Computed values

Experiment gives Ni (Fm-3m) a saturation moment per atom of 0.6 μB (bulk). According to PBEsol+SOC, nickel has a net magnetization of 0.62 μB per atom.

At the DFT-PBE level, TaVFe2 [P4/mmm] shows a net magnetization of 0.08 μB per atom.

At the revPBE level, Ca3MnReSe7 [I4mm] shows a net magnetization of 0.35 μB per atom.

In experiments on PtMnSi (orthorhombic TiNiSi-type, Pnma), the saturation moment per atom is 1 μB (in a saturating field, 2 K, pulsed-field magnetisation up to 600 kOe). According to DFT (r2SCAN), PtMnSi [F-43m] has a net magnetization of 1.16 μB per atom.

According to PBE+U, Li5CrF8 [R-3m] has a net magnetization of 0.21 μB per atom.

When MnSe2 (P-3m1) is measured, the saturation moment per atom is 1.3 μB (monolayer, film, approximate, MBE-grown on GaSe-seeded GaAs). At the DFT-PBE level, MnSe2 [Pa-3] (spins alternating (111) planes) shows a net magnetization of 0.00 μB per atom.

At the DFT-PBEsol level, CoAgCu [P3m1] (-1.5% biaxial strain in the (0001) plane) shows a net magnetization of 0.00 μB per atom.

According to DFT-PBE, RuV4TaO12 [Cmmm] has a net magnetization of 0.17 μB per atom.